Calculated properties

| Formula | Space group | Case | measured | Functional | Volume [Å³ per atom] |
|---|---|---|---|---|---|
| stannite-type Cu2HgGeTe4 | - | - | - | hybrid DFT (HSE06) | 28.8 |
| tetragonal Mg2Cd3Se5 | I-4m2, no. 119 | (001)-plane biaxial strain: -0.5% | - | DFT (r2SCAN) | 27.7 |
| Pt2NiAl | P4/mmm | - | - | hybrid DFT (HSE06) | 13.4 |
| NaBa2O6I | Fm-3m | - | - | DFT (LDA) | 14.1 |
| SrCa5O6 | C2/m | -1% biaxial strain in the (001) plane | - | rigid-ion Morse (force field) | 14.0 |
| rhombohedral Ba3Lu4O9 | R3, no. 146 | uniaxial strain ∥ [1-100]: +1.5% | unstrained Ba3Lu4O9 (R3): volume 16.24 Å³/atom (diffraction) | PET-OMat-S (machine-learned potential) | 16.5 |
| hexagonal ZrAuZn4 | P6/mmm, no. 191 | (11-20)-plane biaxial strain: +1.6% | - | DFT (PBEsol) | 15.9 |
| 2H-tungsten(IV) selenide | - | - | volume 20.26 Å³/atom (diffraction) | GFN1-xTB (tight binding) | 18.9 |